Computed values

Zn2PtBaSi [I4mm] by DFT-r2SCAN => V/N 20.6 Å³/atom
Ge2Sn4SiC [Amm2], -1.6% uniaxial strain along [100] by PET-MAD-S 1.6 (machine-learned potential) => V/N 24.8 Å³/atom
SrCO3 [R3m], -1% [1-100] uniaxial strain by DFT-PBEsol => V/N 12.6 Å³/atom [experimental value: unstrained SrCO3 (Pnma): volume = 12.95 Å³/atom (diffraction)]
TaW3B4 [Pmm2] by DFT-r2SCAN => V/N 10.5 Å³/atom
ScRbTe2 [P6_3/mmc] by DFT (LDA) => V/N 31.3 Å³/atom
ordered Ba0.25Ca0.75Se [Pm-3m] by OFR2 => V/N 28.2 Å³/atom
AlZr2 [P-62m] by DFT-r2SCAN => V/N 21.1 Å³/atom
ordered Si0.375Ge0.625 [Amm2] by PET-OMat-S (machine-learned potential) => V/N 22.4 Å³/atom
Pt3LuB [P4mm] by DFT-HSE06 => V/N 15.5 Å³/atom
ordered Mg0.125Cd0.875S [P3m1] by DFT-PBEsol => V/N 24.4 Å³/atom
Sn2Ge3C [Imm2] by DFT-HSE06 => V/N 22.0 Å³/atom
Au2BaBP [I4mm] by DFT-HSE06 => V/N 23.0 Å³/atom
PbSn2Au3 [R32] by DFT-HSE06 => V/N 23.9 Å³/atom
GaRh2BaAs [I4mm] by optB88-vdW => V/N 21.9 Å³/atom
Rb2K2BeAsP [R3m] by PBE0 => V/N 35.6 Å³/atom
Mg2CdTi3Ru3Ir3 [Imm2] by AM05 => V/N 14.6 Å³/atom
ordered AlSe0.5S0.5 [Pmn2_1] by PET-MAD-S 1.6 (machine-learned potential) => V/N 24.5 Å³/atom
LiO8 [F222] by vdW-DF-cx => V/N 10.0 Å³/atom
Ti2Nb2CN [Pm] by DFT-r2SCAN => V/N 13.2 Å³/atom
Ge2SO3 [P21] by DFT-r2SCAN => V/N 17.3 Å³/atom
Ti3Ir2NiZn3 [P-62m] by optPBE-vdW => V/N 14.9 Å³/atom
Ga2Cu2ScY [P-3m1], under 6 GPa by vdW-DF-cx => V/N 16.6 Å³/atom
W2TaB2 [P4/mbm] by LAK => V/N 12.0 Å³/atom
Na3H2At [I4/mmm], +2% biaxial strain in the (001) plane by MS-PBEl => V/N 23.0 Å³/atom
Sr2CoIrIn4 [Amm2] by DFT-r2SCAN => V/N 23.9 Å³/atom
InCuSe2 [P3m1] by DFT-r2SCAN => V/N 24.6 Å³/atom [experimental value: InCuSe2 (I-42d): volume = 24.29 Å³/atom (diffraction)]
ordered Cd0.25Zn0.75S0.5Te0.5 [R3m] by Stillinger-Weber (force field) => V/N 25.0 Å³/atom
Ni2HfSi2 [I4/mmm], -1% [001] uniaxial strain by DFT (LDA) => V/N 12.9 Å³/atom
PbCaBa2Te4 [P2/m] by optPBE-vdW => V/N 39.2 Å³/atom
PtHf3Se8 [P-3m1] by HSE06+D3(BJ) => V/N 22.7 Å³/atom
Ag3Cs2H5 [C2/m] by DFT-r2SCAN => V/N 19.2 Å³/atom
ZnLiPdCa [R3m] by vdW-DF => V/N 21.3 Å³/atom